Within GGA-PBEsol, WNbCN (P4/mmm) is found to have a volume of 10.4 Å³ per atom. Within rev-vdW-DF2, In5Ga3Se7S (P3m1) (at 2 GPa) is found to have a volume of 26.0 Å³ per atom. Within CHGNet 0.3.0 (machine-learned potential), ZrB12 (Fm-3m) (+2.4% biaxial strain in the (111) plane) is found to have an energy relative to the unstrained cell of 8.726 meV/atom and a mean in-plane stress, positive in tension of 6.968 GPa. orthorhombic B$_5$P$_2$AsSb$_2$ (Imm2) was studied in PET-OMAD-S (machine-learned potential), where its shear modulus (Hill average) equals 94.76 GPa, its Young's modulus (Hill average) equals 229.0 GPa, its Poisson's ratio (Hill average) equals 0.208, its Vickers hardness (empirical estimate) equals 14.31 GPa, its longitudinal speed of sound in a polycrystal equals 7.126 km/s and its transverse speed of sound in a polycrystal equals 4.326 km/s. trigonal InBPSb (P3m1) (under uniaxial strain of -1.2% in the [1$\bar{1}$00] direction) was studied in r²SCAN, where its volume equals 21.7 Å³ per atom. monoclinic KrF$_3$ (P2$_1$/c) (at p = 1.5 GPa) was studied in evGW@r2SCAN, where its computed smallest direct gap equals 7.934 eV. Within GGA-PBEsol, NaPrRuH6 (P42/mmc) is found to have a volume of 10.0 Å³ per atom. Within N12, coesite (SiO$_2$) (biaxial ε$_∥$ = +1.6%, (010) plane) is found to have an electron effective mass of 0.51 electron masses. As measured, SiO2 (amorphous) has an electron mass of 0.5 m_e (film, tunnelling effective mass, thermally grown thin oxide, Fowler-Nordheim tunnelling). trigonal Al$_2$Ni$_3$Mn (P$\bar{3}$m1) was studied in SevenNet-l3i5 (machine-learned potential), where its bulk modulus equals 165 GPa. Within MACE-MPA-0 (machine-learned potential), cubic SnIrMnHf (F$\bar{4}$3m) is found to have a formation energy of -0.40 eV per atom. monoclinic Co$_2$Zr$_8$N (C2/m) (under uniaxial strain of +1.2% in the [010] direction) was studied in PBEsol+DMFT, where its largest lasting moment of a d shell in the paramagnet equals 0.088 μB, its largest instantaneous moment of a d shell equals 1.442 μB and its mass enhancement of the quasiparticles equals 1.054. triclinic C$_{10}$H$_{14}$FeN$_4$O$_{12}$ (P$\bar{1}$) (at p = 4 GPa) was studied in rVV10, where its volume equals 7.9 Å³ per atom. In experiments on C10H14FeN4O12 (P-1) at ambient pressure, the volume is 9.23 Å³/atom (292 K, diffraction). cubic double perovskite TaScPb$_2$O$_6$ was studied in HSE, where its volume equals 13.4 Å³ per atom. Within AM05, KNaMnH6 (P4/nmm) (remark: doubtful: it includes the strain energy of another functional's geometry) is found to have an energy relative to the F-43m order of -10.59 meV/atom. Within r²SCAN, trigonal PbCa$_2$O$_3$ (P$\bar{3}$m1) is found to have a formation energy of -2.50 eV per atom. Within r²SCAN, tetragonal PbCo$_7$ (I4/mmm) is found to have a magnetic moment of 1.56 μB per atom. Within r2SCAN+rVV10, orthorhombic CS$_2$ (Pnma) (remark: doubtful) is found to have an electron effective mass of 1.62 electron masses. SnIn2Se2Te2 (Imm2) was studied in GAM, where its computed band gap equals 0.00 eV. Within PBEsol+U, cubic Ca$_6$Si$_2$NF (Fm$\bar{3}$m) is found to have a volume of 21.2 Å³ per atom. orthorhombic Cu$_3$Sr$_2$O$_5$ (Immm) (+2.25% shear, axes [010] and [001]) was studied in GGA-PBEsol, where its density of states within about 0.2 eV of the Fermi level equals 0.497 states/eV per atom, its energy relative to the unstrained cell equals 1.352 meV/atom and its shear stress equals 1.559 GPa. Within DFT-LDA, orthorhombic ordered Bi$_2$Se$_{0.5}$Te$_{2.5}$ (Imm2) is found to have a density of states within about 0.2 eV of the Fermi level of 0.637 states/eV per atom. SiF4 (I-43m) was studied in PET-OMat-S+D3(BJ) (machine-learned potential), where its bulk modulus equals 11 GPa. Within r2SCAN+rVV10+SOC, rhombohedral BiSc$_2$LiO$_6$ (R3) (biaxial ε$_∥$ = -0.75%, (0001) plane) is found to have an energy relative to the unstrained cell of 1.119 meV/atom and a mean in-plane stress, positive in tension of -2.066 GPa. Within r²SCAN, CdGa4Bi4Se (R3m) is found to have a volume of 31.4 Å³ per atom.